DFT results

Q: What does GFN1-xTB (tight binding) give for Al6NPAs4 (Pm, no. 6)?
A: The atomic volume is 19.7 Å3/atom.

Q: What does HSE06 hybrid DFT give for TaCu3 (Fm-3m, no. 225)?
A: The atomic volume is 13.2 Å3/atom.

Q: What does MACE-MPA-0 (machine-learned potential) give for ilmenite-type NiTiO3 (remark: not the ground state)?
A: The atomic volume is 10.4 Å3/atom.
In experiments on it, the volume is 10.11 Å³/atom (diffraction).

Task: estimate the DFT (PBEsol) result for Zr2Co2Ag (Immm, no. 71).
Answer: atomic volume 15.9 Å3/atom

Q: What does MACE-MPA-0 (machine-learned potential) give for IrGa2O6 (Pnnm, no. 58) (+1% uniaxial strain along [100])?
A: The atomic volume is 11.2 Å3/atom.

Q: What does rVV10 give for C3H12AlN (R3m, no. 160) (at 3 GPa)?
A: The atomic volume is 7.8 Å3/atom.

Task: estimate the DFT (PBEsol) result for Pb5SnS5Se (Pm, no. 6) (+2% uniaxial strain along [100]).
Answer: atomic volume 25.9 Å3/atom

Task: estimate the DFT (PBEsol) result for half-Heusler TiCoAs.
Answer: atomic volume 14.2 Å3/atom

Q: What does r2SCAN meta-GGA give for BaZrP2 (P4/nmm, no. 129)?
A: The atomic volume is 28.8 Å3/atom.

Task: estimate the DFT (PBEsol) result for YBi (Pm-3m, no. 221).
Answer: atomic volume 28.1 Å3/atom

Task: estimate the PET-OMat-S (machine-learned potential) result for BaSr2Hg4 (Immm).
Answer: atomic volume 34.6 Å3/atom

Task: estimate the PET-MAD-S 1.6 (machine-learned potential) result for PdAs2O6 (P-31m, no. 162) (-0.5% biaxial strain in the (10-10) plane).
Answer: atomic volume 10.5 Å3/atom

Q: What does PET-OMat-S (machine-learned potential) give for VRuPd2 (P4/mmm, no. 123)?
A: The atomic volume is 14.2 Å3/atom.

Q: What does PET-OMAD-S (machine-learned potential) give for Sc4In3S (Cmmm, no. 65)?
A: The atomic volume is 22.6 Å3/atom.

Q: What does HSE06 hybrid DFT give for SrPtAl2 (P21/m, no. 11)?
A: The atomic volume is 22.3 Å3/atom.

Task: estimate the DFT (PBEsol) result for Rb2Ag2SnSe4 (C222, no. 21).
Answer: atomic volume 29.9 Å3/atom

Q: What does r²SCAN+D3(BJ) give for WMo2Se6 (P-6m2, no. 187) (-1.5% biaxial strain in the (0001) plane)?
A: The atomic volume is 20.6 Å3/atom.

Task: estimate the DFT (PBEsol) result for Mn2IrO4 (Imma, no. 74) (Imma order with 46% unlike pairs) (remark: not the ground state).
Answer: atomic volume 10.9 Å3/atom

Q: What does CHGNet 0.3.0 (machine-learned potential) give for PtNi (Pmmn, no. 59) (+2% uniaxial strain along [001])?
A: The atomic volume is 13.4 Å3/atom.

Task: estimate the DFT (PBEsol) result for Pt8SeS7 (P1, no. 1).
Answer: atomic volume 17.1 Å3/atom

Q: What does SCAN give for BeZnPb2As4 (I-42m, no. 121)?
A: The atomic volume is 24.7 Å3/atom.

Q: What does Stillinger-Weber (force field) give for Zn6S4SeTe (P3m1, no. 156)?
A: The atomic volume is 22.0 Å3/atom.

Q: What does r2SCAN meta-GGA give for Ni2Mo3O8 (P63mc) (-1% uniaxial strain along [0001]) (remark: doubtful: a label or description may not fit the structure that was computed)?
A: The atomic volume is 11.1 Å3/atom.

Q: What does HSE06+D3(BJ) give for α-tetrathiafulvalene (C6H4S4) (P21/c) (+1.5% biaxial strain in the (001) plane)?
A: The atomic volume is 13.7 Å3/atom.
As measured, unstrained C6H4S4 (P21/c) has a volume of 14.38 Å³/atom (290 K, diffraction).